ScHfZr5Ti in Amm2 was studied in r²SCAN, where its mean atomic volume equals 23 A^3/atom.
CdHg2S3(100) surface in #44 (slab thickness = 4.1 Å) was studied in r2SCAN+SOC (remark: doubtful: it includes the strain energy of another functional's geometry), where its surface formation energy equals 0.3 J/m^2.
cubic BAs was studied in HSE06, where its calculated max. energy gap near EF equals 1.833 eV and its calculated energy separation between the highest filled and lowest empty states equals 1.833 eV. Experimentally, it has a band gap of 1.82 eV (cubic (zinc blende), single crystal, 300 K, UV-visible absorption).
Mn6Co5Ge in #65 was studied in GGA-PBEsol, where its lowest zone-center optical phonon frequency (negative if imaginary) equals 107.9 1/cm.